## Pb4Ga4GeS12 [P-42_1c, No. 114], +1.2% biaxial strain parallel to (001)
HSE06 hybrid DFT results
lattice constant a: 12.99 Å
cell parameter along the c axis: 6.211 Å
theoretical density: 4.956 g/cc
mean nearest-neighbour distance: 2.369 Å
shortest Pb–neighbor distance in the first coordination shell: 2.790 Å
maximum first-shell bond length around lead: 3.654 Å
experiment: unstrained Pb4Ga4GeS12 (P-421c): a = 12.673, c = 6.128 Å (293 K, diffraction); unstrained Pb4Ga4GeS12 (tetragonal, P-421c): density 5.281 g/cm³ (calculated from X-ray cell)

## W6InSn [Pm-3, No. 200]
HSEsol results
calculated Eg: 0.0 eV

## ordered In0.5Ga0.5S0.5Se0.5 [Pmn2_1, No. 31], +2% (001) biaxial strain, out-of-plane dimension fixed
DFT-LDA results
calculated Eg: 1.2 eV

## Mn3Fe2Ni2 [Imm2], at 5 GPa
GGA-PBEsol results
remark: doubtful
lattice constant a: 2.429 Å
b: 3.464 Å
cell parameter along the c axis: 17.12 Å
theoretical density: 9.080 g/cc
mean nearest-neighbour distance: 2.408 Å
shortest Ni–neighbor distance in the first coordination shell: 2.398 Å